Relaxed structures from a DFT study of Br on O's site in MoO3 (Pnma)

They can include metastable forms and reference structures, such as a clean host or a free molecule. Learned potentials proposed many of the starting structures, and made any amorphous part.

A periodic cell (BrMo32O95, charge -5), relaxed in HSE06 with forces of up to 0.12 eV/Å left:
128
Lattice="0 7.3568 -7.8071 0 -7.3568 -7.8071 -13.7642 0 0" pbc="T T T"
Mo -5.43 0.92 -13.966
O -3.793 0.921 -13.764
O -5.902 -0.919 -13.666
O -1.334 -0.931 -13.724
O -12.609 0.922 -13.675
O -7.711 0.92 -13.617
O -9.878 -1.02 -13.507
Mo -8.236 -0.939 -13.43
Mo -1.493 -0.919 -11.924
Mo -1.493 2.761 -11.924
O -0.963 -2.759 -11.768
O -5.596 -2.747 -11.768
O -3.142 -0.911 -11.789
O -5.616 0.921 -11.769
O -0.927 0.921 -11.793
O -3.142 2.753 -11.79
O -12.947 -0.897 -11.669
O -10.789 0.921 -11.677
O -12.947 2.739 -11.668
O -10.76 -2.745 -11.626
O -8.029 -0.907 -11.641
O -8.029 2.749 -11.641
Mo -12.405 -2.758 -11.489
Mo -12.428 0.921 -11.421
Mo -5.408 -2.747 -10.06
Mo -5.409 0.92 -10.06
Mo -5.409 4.587 -10.06
O -3.772 0.921 -9.867
O -5.892 -4.59 -9.766
O -1.347 -4.584 -9.789
O -9.854 -4.458 -9.755
O -3.772 -2.743 -9.848
O -1.31 -0.894 -9.81
O -1.31 2.736 -9.809
O -3.772 4.584 -9.848
O -12.59 -2.742 -9.711
O -7.647 -2.734 -9.713
O -9.902 -0.92 -9.668
O -5.887 -0.91 -9.75
O -12.54 0.921 -9.68
O -7.693 0.921 -9.686
O -9.903 2.762 -9.668
O -5.887 2.751 -9.75
O -12.59 4.585 -9.711
O -7.647 4.575 -9.713
Mo -8.22 -4.566 -9.585
Mo -8.261 -0.913 -9.546
Mo -8.261 2.754 -9.547
Mo -1.545 -4.546 -8.01
Mo -1.501 -0.893 -8.023
Mo -1.501 2.735 -8.022
Mo -1.545 6.388 -8.011
O -5.626 -6.437 -7.867
O -0.967 -6.436 -7.859
O -3.198 -4.573 -7.886
O -5.6 -2.755 -7.865
O -1.005 -2.727 -7.864
O -3.151 -0.877 -7.895
O -5.603 0.92 -7.864
O -3.151 2.718 -7.894
O -5.6 4.596 -7.865
O -1.005 4.57 -7.864
O -3.198 6.415 -7.887
Br -10.361 -6.435 -7.773
O -13.045 -4.574 -7.787
O -8.06 -4.576 -7.778
O -0.913 0.921 -7.847
O -13.045 6.416 -7.787
O -8.06 6.417 -7.778
O -10.771 -2.797 -7.708
O -12.916 -0.905 -7.745
O -8.073 -0.921 -7.74
O -10.737 0.921 -7.682
O -12.916 2.747 -7.745
O -8.074 2.763 -7.74
O -10.771 4.638 -7.708
Mo -12.695 -6.436 -7.591
Mo -12.417 -2.757 -7.579
Mo -12.417 4.599 -7.579
Mo -12.383 0.921 -7.513
Mo -5.416 -2.753 -6.156
Mo -5.416 0.92 -6.154
Mo -5.416 4.594 -6.157
O -5.902 -4.597 -5.859
O -1.334 -4.584 -5.917
O -3.78 -2.748 -5.944
O -5.892 -0.917 -5.858
O -1.307 -0.902 -5.899
O -3.781 0.92 -5.942
O -1.307 2.743 -5.898
O -5.892 2.758 -5.858
O -3.779 4.589 -5.944
O -12.603 -2.755 -5.8
O -7.665 -2.754 -5.801
O -12.552 0.921 -5.754
O -7.696 0.921 -5.808
O -12.603 4.597 -5.799
O -7.664 4.596 -5.801
O -9.878 -4.495 -5.7
O -9.908 -0.924 -5.735
Mo -8.263 -0.916 -5.66
O -9.908 2.766 -5.734
Mo -8.263 2.757 -5.661
Mo -8.237 -4.576 -5.624
Mo -1.49 -0.915 -4.116
Mo -1.49 2.757 -4.116
O -5.596 -2.769 -3.961
O -0.963 -2.756 -3.961
O -3.14 -0.916 -3.988
O -5.609 0.921 -3.963
O -3.141 2.758 -3.988
O -8.018 -0.924 -3.863
O -0.948 0.921 -3.936
O -8.018 2.766 -3.863
O -10.76 -2.77 -3.819
O -12.932 -0.917 -3.822
O -12.932 2.759 -3.822
Mo -12.405 -2.757 -3.682
O -10.745 0.921 -3.734
Mo -12.398 0.921 -3.644
Mo -5.427 0.92 -2.254
O -5.892 -0.926 -1.959
O -1.346 -0.931 -1.982
O -3.792 0.92 -2.038
O -9.853 -1.057 -1.947
O -12.623 0.921 -1.869
O -7.697 0.92 -1.916
Mo -8.22 -0.95 -1.777

A periodic cell (BrMo32O95, charge -5), relaxed in HSE06:
128
Lattice="0 7.3568 -7.8071 0 -7.3568 -7.8071 -13.7642 0 0" pbc="T T T"
Mo -5.43 0.921 -13.968
O -3.791 0.921 -13.771
O -5.903 -0.919 -13.671
O -1.328 -0.932 -13.725
O -12.684 0.921 -13.625
O -7.712 0.921 -13.619
O -9.878 -1.027 -13.494
Mo -8.237 -0.938 -13.423
Mo -1.495 -0.92 -11.931
Mo -1.496 2.761 -11.931
O -0.953 -2.757 -11.77
O -5.593 -2.746 -11.771
O -3.145 -0.913 -11.8
O -5.616 0.921 -11.771
O -0.933 0.921 -11.786
O -3.145 2.755 -11.8
O -12.942 -0.899 -11.68
O -10.802 0.921 -11.665
O -12.942 2.741 -11.679
O -10.762 -2.742 -11.623
O -8.024 -0.904 -11.638
O -8.024 2.746 -11.638
Mo -12.406 -2.755 -11.462
Mo -12.439 0.921 -11.395
Mo -5.406 -2.746 -10.062
Mo -5.407 0.921 -10.061
Mo -5.406 4.587 -10.062
O -3.768 -2.743 -9.854
O -3.768 0.921 -9.877
O -3.768 4.584 -9.854
O -5.891 -4.589 -9.772
O -1.339 -4.575 -9.802
O -9.847 -4.439 -9.761
O -5.887 -0.91 -9.754
O -1.312 -0.891 -9.814
O -1.313 2.733 -9.814
O -5.887 2.751 -9.754
O -12.586 -2.721 -9.71
O -7.64 -2.733 -9.716
O -9.9 -0.918 -9.667
O -12.555 0.921 -9.667
O -7.688 0.92 -9.68
O -9.901 2.759 -9.667
O -12.586 4.563 -9.71
O -7.64 4.575 -9.716
Mo -8.216 -4.564 -9.578
Mo -8.258 -0.911 -9.544
Mo -8.258 2.753 -9.545
Mo -1.532 -4.535 -8.023
Mo -1.506 -0.891 -8.031
Mo -1.506 2.732 -8.03
Mo -1.532 6.377 -8.024
O -5.625 -6.436 -7.871
O -0.989 -6.436 -7.875
O -3.183 -4.567 -7.891
O -5.599 -2.756 -7.868
O -1.004 -2.713 -7.866
O -3.156 -0.872 -7.903
O -5.6 0.921 -7.867
O -3.156 2.713 -7.903
O -5.599 4.598 -7.868
O -1.004 4.554 -7.866
O -3.183 6.408 -7.891
Br -10.396 -6.436 -7.78
O -8.057 -4.571 -7.781
O -13.032 -4.52 -7.8
O -12.919 -0.904 -7.75
O -0.908 0.921 -7.846
O -12.919 2.746 -7.75
O -13.032 6.362 -7.799
O -8.057 6.413 -7.781
O -10.757 -2.781 -7.703
O -8.071 -0.926 -7.74
O -10.744 0.921 -7.676
O -8.071 2.768 -7.74
O -10.757 4.622 -7.703
Mo -12.751 -6.436 -7.516
Mo -12.403 -2.749 -7.549
Mo -12.389 0.921 -7.494
Mo -12.403 4.591 -7.549
Mo -5.415 -2.753 -6.158
Mo -5.414 0.921 -6.156
Mo -5.415 4.594 -6.158
O -3.777 -2.748 -5.95
O -3.776 4.59 -5.95
O -5.903 -4.597 -5.864
O -1.328 -4.583 -5.918
O -5.892 -0.917 -5.864
O -1.309 -0.901 -5.9
O -3.778 0.921 -5.947
O -1.309 2.742 -5.9
O -5.892 2.759 -5.864
O -12.594 -2.756 -5.795
O -7.662 -2.755 -5.8
O -7.691 0.92 -5.814
O -12.594 4.597 -5.795
O -7.662 4.597 -5.8
O -9.878 -4.488 -5.687
O -9.907 -0.921 -5.73
Mo -8.261 -0.915 -5.659
O -12.562 0.921 -5.749
O -9.907 2.763 -5.73
Mo -8.261 2.757 -5.66
Mo -8.237 -4.577 -5.617
Mo -1.492 -0.917 -4.121
Mo -1.492 2.759 -4.121
O -5.593 -2.769 -3.964
O -0.952 -2.757 -3.963
O -3.143 -0.919 -3.997
O -5.607 0.921 -3.967
O -3.143 2.76 -3.997
O -8.011 -0.924 -3.87
O -0.948 0.921 -3.937
O -8.011 2.765 -3.871
O -10.763 -2.773 -3.816
O -12.925 -0.922 -3.84
O -12.925 2.763 -3.839
Mo -12.406 -2.76 -3.654
O -10.759 0.921 -3.713
Mo -12.414 0.921 -3.615
Mo -5.428 0.921 -2.256
O -9.847 -1.077 -1.954
O -5.891 -0.926 -1.965
O -1.339 -0.94 -1.995
O -3.791 0.921 -2.043
O -12.671 0.921 -1.88
O -7.693 0.92 -1.92
Mo -8.216 -0.951 -1.77

A periodic cell (BrMo32O95, charge -4, net moment 1 μB), relaxed in HSE06 with forces of up to 0.32 eV/Å left:
128
Lattice="0 7.3568 -7.8071 0 -7.3568 -7.8071 -13.7642 0 0" pbc="T T T"
Mo -5.439 0.922 -13.972
O -3.798 0.921 -13.777
O -5.914 -0.917 -13.673
O -1.305 -0.933 -13.732
O -12.68 0.92 -13.575
O -7.722 0.921 -13.616
O -9.89 -1.02 -13.492
Mo -8.246 -0.936 -13.421
Mo -1.491 -0.92 -11.934
Mo -1.491 2.761 -11.933
O -0.93 -2.76 -11.771
O -5.601 -2.746 -11.774
O -3.135 -0.916 -11.815
O -5.624 0.923 -11.775
O -0.912 0.92 -11.782
O -3.136 2.757 -11.816
O -12.91 -0.913 -11.695
O -12.909 2.753 -11.694
O -10.775 -2.742 -11.61
O -8.035 -0.904 -11.636
O -10.797 0.919 -11.649
O -8.034 2.748 -11.636
Mo -12.412 -2.757 -11.407
Mo -12.429 0.92 -11.379
Mo -5.417 -2.745 -10.065
Mo -5.416 0.922 -10.066
Mo -5.417 4.588 -10.065
O -3.776 -2.744 -9.857
O -3.775 0.921 -9.884
O -3.777 4.586 -9.858
O -5.904 -4.59 -9.774
O -1.317 -4.577 -9.808
O -9.858 -4.444 -9.759
O -5.895 -0.909 -9.758
O -1.296 -0.897 -9.825
O -1.296 2.736 -9.825
O -5.895 2.752 -9.756
O -12.595 -2.738 -9.696
O -7.649 -2.735 -9.712
O -9.91 -0.926 -9.666
O -12.563 0.919 -9.669
O -7.701 0.922 -9.68
O -9.91 2.768 -9.667
O -12.594 4.579 -9.696
O -7.649 4.578 -9.712
Mo -8.225 -4.565 -9.572
Mo -8.265 -0.912 -9.542
Mo -8.265 2.755 -9.542
Mo -1.522 -4.537 -8.028
Mo -1.499 -0.892 -8.038
Mo -1.499 2.732 -8.037
Mo -1.522 6.377 -8.028
O -5.632 -6.436 -7.873
O -0.958 -6.437 -7.873
O -3.169 -4.565 -7.903
O -5.607 -2.756 -7.871
O -0.977 -2.716 -7.867
O -3.145 -0.871 -7.918
O -5.606 0.921 -7.871
O -0.885 0.92 -7.854
O -3.144 2.713 -7.917
O -5.607 4.601 -7.871
O -0.977 4.556 -7.868
O -3.168 6.407 -7.904
Br -10.421 -6.435 -7.781
O -8.075 -4.577 -7.777
O -12.994 -4.525 -7.808
O -12.882 -0.913 -7.792
O -12.883 2.753 -7.793
O -12.994 6.365 -7.806
O -8.074 6.42 -7.777
O -10.77 -2.794 -7.689
O -8.081 -0.923 -7.739
O -10.745 0.921 -7.685
O -8.082 2.767 -7.74
O -10.77 4.634 -7.689
Mo -12.735 -6.437 -7.451
Mo -12.408 -2.755 -7.495
Mo -12.385 0.92 -7.481
Mo -12.408 4.595 -7.495
Mo -5.426 -2.753 -6.162
Mo -5.424 0.921 -6.16
Mo -5.425 4.596 -6.162
O -3.786 -2.747 -5.956
O -3.786 0.921 -5.953
O -3.785 4.59 -5.957
O -5.913 -4.596 -5.868
O -1.304 -4.585 -5.925
O -5.902 -0.916 -5.868
O -1.292 -0.902 -5.912
O -1.292 2.741 -5.912
O -5.902 2.759 -5.869
O -12.604 -2.75 -5.781
O -7.674 -2.755 -5.8
O -12.565 0.92 -5.77
O -7.701 0.922 -5.814
O -12.604 4.588 -5.781
O -7.673 4.598 -5.8
O -9.89 -4.495 -5.684
O -9.917 -0.921 -5.728
Mo -8.267 -0.915 -5.656
O -9.917 2.764 -5.727
Mo -8.267 2.758 -5.656
Mo -8.246 -4.578 -5.614
Mo -1.488 -0.919 -4.131
Mo -1.488 2.759 -4.131
O -5.601 -2.769 -3.967
O -0.929 -2.757 -3.964
O -3.133 -0.919 -4.01
O -5.614 0.923 -3.969
O -3.134 2.76 -4.011
O -12.899 -0.921 -3.884
O -8.022 -0.92 -3.869
O -0.925 0.92 -3.944
O -12.899 2.761 -3.883
O -8.022 2.765 -3.868
O -10.775 -2.774 -3.803
O -10.773 0.92 -3.704
Mo -12.412 -2.76 -3.6
Mo -12.422 0.92 -3.573
Mo -5.437 0.922 -2.26
O -9.858 -1.07 -1.952
O -5.904 -0.924 -1.968
O -1.316 -0.941 -2.002
O -3.798 0.921 -2.048
O -12.686 0.919 -1.879
O -7.704 0.922 -1.916
Mo -8.225 -0.949 -1.765

A periodic cell (BrMo32O95, charge +1), relaxed in DD-RSH-CAM with forces of up to 0.29 eV/Å left:
128
Lattice="0 7.3568 -7.8071 0 -7.3568 -7.8071 -13.7642 0 0" pbc="T T T"
Mo -5.456 0.92 -14.01
O -3.834 0.92 -13.808
O -5.962 -0.919 -13.697
O -1.275 -0.91 -13.745
O -12.715 0.92 -13.614
O -7.733 0.92 -13.646
O -9.811 -0.995 -13.481
Mo -8.186 -0.935 -13.303
Mo -1.446 -0.924 -12.046
Mo -1.446 2.765 -12.046
O -5.615 -2.747 -11.793
O -3.06 -0.916 -11.831
O -5.636 0.92 -11.794
O -3.06 2.756 -11.832
O -0.939 -2.758 -11.735
O -12.958 -0.913 -11.669
O -0.92 0.92 -11.735
O -12.958 2.752 -11.668
O -10.829 -2.742 -11.566
O -7.995 -0.913 -11.617
O -10.87 0.92 -11.639
O -7.994 2.753 -11.617
Mo -12.444 -2.759 -11.358
Mo -12.471 0.92 -11.319
Mo -5.435 -2.744 -10.105
Mo -5.434 0.92 -10.104
Mo -5.435 4.584 -10.105
O -3.814 -2.75 -9.892
O -3.813 0.92 -9.914
O -3.813 4.589 -9.892
O -5.951 -4.591 -9.797
O -1.291 -4.585 -9.82
O -5.939 -0.911 -9.779
O -1.249 -0.905 -9.827
O -1.25 2.745 -9.827
O -5.938 2.75 -9.778
O -7.67 4.577 -9.75
O -9.786 -4.507 -9.718
O -12.631 -2.769 -9.663
O -7.67 -2.738 -9.75
O -7.712 0.92 -9.727
O -12.631 4.609 -9.663
O -9.833 -0.925 -9.635
O -12.57 0.92 -9.629
O -9.833 2.765 -9.635
Mo -8.171 -4.572 -9.457
Mo -8.213 -0.914 -9.423
Mo -8.213 2.754 -9.423
Mo -1.498 -4.541 -8.139
Mo -1.456 -0.893 -8.138
Mo -1.455 2.733 -8.138
Mo -1.498 6.38 -8.138
O -3.073 -0.881 -7.953
O -3.073 2.721 -7.953
O -5.644 -6.437 -7.892
O -3.115 -4.582 -7.944
O -5.625 -2.759 -7.891
O -5.624 0.919 -7.892
O -5.625 4.6 -7.891
O -3.115 6.421 -7.945
O -0.938 -6.437 -7.837
O -13.015 -4.613 -7.773
O -8.05 -4.588 -7.758
O -0.966 -2.74 -7.822
O -12.912 -0.918 -7.764
O -0.91 0.92 -7.813
O -12.912 2.758 -7.765
O -0.966 4.58 -7.822
O -8.049 6.427 -7.758
O -13.014 6.453 -7.772
Br -10.445 -6.436 -7.715
O -10.829 -2.816 -7.668
O -8.042 -0.93 -7.729
O -8.041 2.769 -7.729
O -10.829 4.655 -7.668
O -10.775 0.92 -7.631
Mo -12.698 -6.437 -7.467
Mo -12.444 -2.741 -7.466
Mo -12.444 4.581 -7.466
Mo -12.393 0.92 -7.441
Mo -5.445 -2.752 -6.202
Mo -5.441 0.92 -6.202
Mo -5.445 4.592 -6.202
O -3.823 -2.755 -5.994
O -3.821 0.92 -5.996
O -3.824 4.595 -5.994
O -5.962 -4.598 -5.891
O -1.275 -4.606 -5.938
O -5.946 -0.917 -5.889
O -1.251 -0.914 -5.939
O -7.72 0.92 -5.855
O -5.946 2.756 -5.89
O -1.25 2.754 -5.938
O -12.629 -2.775 -5.778
O -7.686 -2.755 -5.835
O -12.592 0.92 -5.751
O -12.628 4.614 -5.778
O -7.686 4.595 -5.835
O -9.81 -4.52 -5.674
O -9.842 -0.938 -5.702
O -9.842 2.778 -5.702
Mo -8.185 -4.582 -5.496
Mo -8.216 -0.916 -5.534
Mo -8.216 2.756 -5.534
Mo -1.443 -0.915 -4.248
Mo -1.443 2.755 -4.248
O -5.615 -2.771 -3.986
O -3.06 -0.915 -4.049
O -5.629 0.92 -3.99
O -3.06 2.756 -4.049
O -0.939 -2.759 -3.928
O -12.942 -0.922 -3.875
O -7.991 -0.919 -3.85
O -0.939 0.92 -3.922
O -12.942 2.761 -3.874
O -7.991 2.758 -3.851
O -10.829 -2.775 -3.758
O -10.814 0.92 -3.705
Mo -12.444 -2.757 -3.551
Mo -12.438 0.92 -3.557
Mo -5.452 0.92 -2.301
O -3.832 0.92 -2.087
O -5.95 -0.926 -1.99
O -1.29 -0.932 -2.013
O -9.786 -1.01 -1.911
O -12.678 0.92 -1.869
O -7.706 0.92 -1.939
Mo -8.171 -0.945 -1.65

A periodic cell (BrMo32O95, net moment 1 μB), relaxed in DD-RSH-CAM with forces of up to 0.15 eV/Å left:
128
Lattice="0 7.3568 -7.8071 0 -7.3568 -7.8071 -13.7642 0 0" pbc="T T T"
Mo -5.451 0.919 -14.011
O -3.83 0.92 -13.811
O -5.948 -0.92 -13.699
O -1.281 -0.908 -13.741
O -7.735 0.919 -13.652
O -12.736 0.923 -13.552
O -9.814 -1.021 -13.449
Mo -8.192 -0.935 -13.312
Mo -1.451 -0.921 -12.047
Mo -1.451 2.762 -12.047
O -5.607 -2.75 -11.795
O -3.069 -0.919 -11.834
O -5.629 0.92 -11.798
O -3.069 2.76 -11.835
O -0.947 -2.755 -11.74
O -12.966 -0.91 -11.674
O -0.941 0.92 -11.727
O -12.966 2.751 -11.671
O -10.827 -2.747 -11.573
O -7.969 -0.91 -11.625
O -10.856 0.92 -11.62
O -7.971 2.749 -11.626
Mo -12.445 -2.757 -11.371
Mo -12.465 0.92 -11.335
Mo -5.427 -2.745 -10.106
Mo -5.425 0.919 -10.108
Mo -5.427 4.583 -10.106
O -3.807 -2.749 -9.891
O -3.804 0.92 -9.921
O -3.806 4.588 -9.891
O -5.94 -4.591 -9.795
O -1.299 -4.567 -9.835
O -7.65 -2.735 -9.756
O -5.925 -0.91 -9.78
O -1.26 -0.901 -9.834
O -5.925 2.748 -9.78
O -1.262 2.741 -9.835
O -7.65 4.573 -9.757
O -9.769 -4.461 -9.737
O -12.63 -2.74 -9.679
O -9.821 -0.929 -9.651
O -7.701 0.919 -9.733
O -12.63 4.583 -9.679
O -12.589 0.919 -9.643
O -9.821 2.768 -9.649
Mo -8.167 -4.572 -9.452
Mo -8.203 -0.916 -9.434
Mo -8.203 2.755 -9.433
Mo -1.483 -4.531 -8.151
Mo -1.482 6.372 -8.152
Mo -1.459 -0.891 -8.145
Mo -1.46 2.731 -8.146
O -5.641 -6.438 -7.894
O -0.98 -6.436 -7.854
O -3.102 -4.575 -7.932
O -5.618 -2.758 -7.893
O -3.08 -0.867 -7.95
O -5.615 0.919 -7.895
O -3.08 2.707 -7.949
O -5.618 4.598 -7.893
O -3.101 6.415 -7.933
O -8.04 -4.566 -7.753
O -13.051 -4.53 -7.787
O -0.997 -2.719 -7.818
O -12.938 -0.912 -7.77
O -0.917 0.92 -7.812
O -12.938 2.752 -7.772
O -0.996 4.559 -7.82
O -13.053 6.371 -7.785
O -8.04 6.404 -7.753
Br -10.433 -6.44 -7.738
O -10.824 -2.794 -7.663
O -8.036 -0.929 -7.738
O -8.035 2.768 -7.738
O -10.825 4.634 -7.664
O -10.794 0.919 -7.647
Mo -12.442 -2.753 -7.461
Mo -12.442 4.592 -7.461
Mo -12.764 -6.436 -7.408
Mo -12.414 0.92 -7.444
Mo -5.439 -2.755 -6.204
Mo -5.435 0.919 -6.204
Mo -5.439 4.593 -6.204
O -3.819 -2.751 -5.995
O -3.817 0.92 -5.991
O -3.818 4.591 -5.995
O -5.948 -4.598 -5.893
O -1.28 -4.608 -5.934
O -5.938 -0.917 -5.892
O -1.26 -0.905 -5.935
O -7.708 0.919 -5.863
O -1.259 2.747 -5.935
O -5.938 2.756 -5.893
O -12.63 -2.755 -5.765
O -7.68 -2.753 -5.837
O -12.597 0.921 -5.752
O -12.629 4.594 -5.766
O -7.679 4.591 -5.837
O -9.834 -0.926 -5.696
O -9.834 2.766 -5.698
O -9.815 -4.498 -5.645
Mo -8.193 -4.584 -5.505
Mo -8.208 -0.916 -5.538
Mo -8.208 2.755 -5.538
Mo -1.448 -0.917 -4.247
Mo -1.447 2.758 -4.247
O -5.607 -2.77 -3.988
O -3.068 -0.919 -4.048
O -5.625 0.92 -3.989
O -3.067 2.759 -4.048
O -0.948 -2.761 -3.933
O -12.957 -0.921 -3.867
O -7.973 -0.915 -3.856
O -0.953 0.92 -3.919
O -12.957 2.762 -3.865
O -7.974 2.753 -3.855
O -10.827 -2.771 -3.766
O -10.823 0.921 -3.668
Mo -12.444 -2.759 -3.564
Mo -12.452 0.92 -3.54
Mo -5.447 0.92 -2.299
O -3.828 0.92 -2.086
O -5.94 -0.927 -1.99
O -1.298 -0.948 -2.029
O -9.768 -1.057 -1.932
O -12.72 0.92 -1.866
O -7.7 0.919 -1.937
Mo -8.166 -0.946 -1.646

A periodic cell (BrMo32O95, charge -1), relaxed in DD-RSH-CAM with forces of up to 0.23 eV/Å left:
128
Lattice="0 7.3568 -7.8071 0 -7.3568 -7.8071 -13.7642 0 0" pbc="T T T"
Mo -5.432 0.919 -14.008
O -3.814 0.919 -13.802
O -5.925 -0.923 -13.697
O -1.283 -0.917 -13.733
O -7.714 0.919 -13.653
O -12.679 0.919 -13.516
O -9.798 -1.029 -13.448
Mo -8.179 -0.935 -13.317
Mo -1.444 -0.921 -12.042
Mo -1.445 2.759 -12.042
O -5.581 -2.752 -11.793
O -3.067 -0.918 -11.824
O -5.61 0.919 -11.796
O -3.067 2.756 -11.824
O -0.953 -2.759 -11.734
O -12.969 -0.911 -11.668
O -0.944 0.919 -11.732
O -12.969 2.748 -11.668
O -10.816 -2.752 -11.589
O -7.949 -0.91 -11.629
O -10.826 0.919 -11.585
O -7.949 2.748 -11.629
Mo -12.437 -2.76 -11.398
Mo -12.446 0.919 -11.353
Mo -5.403 -2.748 -10.103
Mo -5.401 0.919 -10.106
Mo -5.403 4.585 -10.103
O -3.785 -2.754 -9.884
O -3.782 0.919 -9.922
O -3.785 4.592 -9.885
O -5.919 -4.592 -9.793
O -1.311 -4.571 -9.844
O -7.622 -2.734 -9.759
O -5.9 -0.911 -9.779
O -1.269 -0.893 -9.834
O -5.9 2.748 -9.779
O -1.269 2.73 -9.834
O -7.622 4.572 -9.758
O -9.752 -4.425 -9.734
O -12.621 -2.74 -9.702
O -12.605 0.918 -9.66
O -7.678 0.919 -9.735
O -12.621 4.577 -9.702
O -9.796 -0.938 -9.647
O -9.796 2.775 -9.646
Mo -8.157 -4.571 -9.448
Mo -8.179 -0.919 -9.435
Mo -8.179 2.757 -9.435
Mo -1.463 -4.552 -8.154
Mo -1.462 6.39 -8.154
Mo -1.462 -0.895 -8.145
Mo -1.462 2.733 -8.145
O -5.618 -6.438 -7.892
O -1.011 -6.438 -7.868
O -3.083 -4.579 -7.908
O -5.595 -2.758 -7.891
O -3.086 -0.862 -7.942
O -5.591 0.919 -7.894
O -3.086 2.7 -7.942
O -5.595 4.595 -7.891
O -3.082 6.416 -7.908
Br -10.411 -6.439 -7.755
O -13.08 -4.49 -7.805
O -1.016 -2.712 -7.823
O -12.96 -0.907 -7.778
O -0.929 0.919 -7.799
O -12.96 2.744 -7.778
O -1.016 4.549 -7.824
O -13.08 6.327 -7.805
O -8.012 -4.548 -7.75
O -10.831 -2.787 -7.66
O -8.007 -0.929 -7.739
O -10.811 0.918 -7.657
O -8.007 2.766 -7.738
O -10.831 4.625 -7.66
O -8.012 6.386 -7.75
Mo -12.452 -2.763 -7.462
Mo -12.452 4.6 -7.462
Mo -12.763 -6.438 -7.379
Mo -12.434 0.919 -7.448
Mo -5.414 -2.756 -6.2
Mo -5.412 0.919 -6.201
Mo -5.414 4.593 -6.2
O -3.796 -2.751 -5.991
O -3.796 0.919 -5.984
O -3.796 4.589 -5.991
O -5.925 -4.597 -5.89
O -1.284 -4.602 -5.926
O -5.915 -0.917 -5.889
O -1.267 -0.908 -5.928
O -7.682 0.919 -5.863
O -1.267 2.745 -5.928
O -5.915 2.754 -5.889
O -7.658 -2.751 -5.832
O -12.605 0.919 -5.754
O -7.658 4.588 -5.832
O -12.642 -2.743 -5.749
O -9.811 -0.921 -5.702
O -9.811 2.758 -5.702
O -12.643 4.58 -5.749
O -9.798 -4.491 -5.641
Mo -8.179 -4.584 -5.51
Mo -8.188 -0.916 -5.538
Mo -8.188 2.754 -5.538
Mo -1.45 -0.92 -4.24
Mo -1.45 2.758 -4.24
O -5.581 -2.768 -3.986
O -3.074 -0.923 -4.043
O -5.609 0.918 -3.988
O -3.074 2.761 -4.043
O -0.953 -2.76 -3.927
O -12.968 -0.912 -3.857
O -7.957 -0.911 -3.853
O -0.966 0.919 -3.913
O -12.968 2.749 -3.857
O -7.957 2.749 -3.853
O -10.816 -2.768 -3.782
O -10.823 0.919 -3.675
Mo -12.437 -2.76 -3.591
Mo -12.455 0.919 -3.53
Mo -5.43 0.919 -2.297
O -3.812 0.919 -2.084
O -5.919 -0.928 -1.985
O -1.311 -0.948 -2.036
O -9.752 -1.094 -1.927
O -12.704 0.918 -1.855
O -7.687 0.919 -1.933
Mo -8.157 -0.948 -1.641
